Compound, Space group, System, Theory, Result, lab value
AuTlBr4, C2/m, -, HSE06, mean electron mass 0.58 electron masses, -
ZrN (zirconium nitride), P-62m, constrained to the ZrO lattice, MACE-MPA-0 (machine-learned potential), bulk modulus 214 GPa, "unstrained ZrN (Fm-3m): bulk modulus 216 GPa (single crystal, from measured single-crystal elastic constants)"